Calculated properties

Compound	Space group	Case	Method	Result	observed
hexagonal tantalum(IV) selenide	P6_3/mmc	-	DFT (PBE)	magnetic moment per atom 0.00 μB/atom	-
trigonal GdScBe2Si2	P-3m1	-	r2SCAN meta-GGA	density 4.64 g/cm3; energy above the convex hull of competing phases 9 meV/atom; atomization energy per atom 4.80 eV per atom; DOS at EF 0.47 per eV per atom	-
MgIn3	R-3m	-	DFT (PBE)	ΔHf -0.03 eV per atom	-
tetragonal K2NiVCl6	I4/m	-	r2SCAN+rVV10	atomic volume 22.4 Å3/atom	-
tetragonal RbLiZnSe2	I-4m2	-	HSEsol	atomic volume 23.6 Å3/atom	-
clinopyroxene MgFeSi2O6	C2/c	-	r2SCAN+U	atomic volume 10.4 Å3/atom	-
monoclinic ordered Na3Ta0.5Nb0.5Se4	Pm	-	HSE06 hybrid DFT	ΔHf -1.08 eV per atom	-
monoclinic ordered Ba0.5Ca0.5SiO3	C2/c	-	r2SCAN meta-GGA	magnetic moment per atom 0.00 μB/atom	-
B2 YIr	Pm-3m	spin-restricted	r2SCAN meta-GGA	atomic volume 19.9 Å3/atom	YIr (Pm-3m): volume = 19.65 Å³/atom (diffraction)
Cs2CuIr(CN)6	Fm-3m	-	r2SCAN+rVV10	magnetic moment per atom 0.00 μB/atom	-
cubic CaMgNiH4	P2_13	-	an optimally tuned hybrid	calculated band gap 2.86 eV	-
tetragonal LaPaO4	P4/mmm	-	HSE06 hybrid DFT	calculated lowest direct bandgap 4.08 eV	-
spinel manganese(IV) oxide	-	-	r2SCAN meta-GGA	density 4.49 g/cm3; atomization energy per atom 4.89 eV per atom	MnO2 (phase not stated): cohesive energy = 1299.1 kJ/mol (298 K); MnO2 (pyrolusite, P42/mnm): density = 5.026 g/cm³ (specific gravity)
NaMoSi2O6	P-1	-	HSE06 hybrid DFT	ΔHf -2.48 eV per atom	-
Rb2Mo2OBr6	I4/mmm	-	r2SCAN+U+rVV10	magnetic moment per atom 0.00 μB/atom	-
rhombohedral Cu2PtCl6	R-3	-	r2SCAN+rVV10	density 4.72 g/cm3; energy above the convex hull of competing phases 19 meV/atom; atomization energy per atom 3.19 eV per atom	-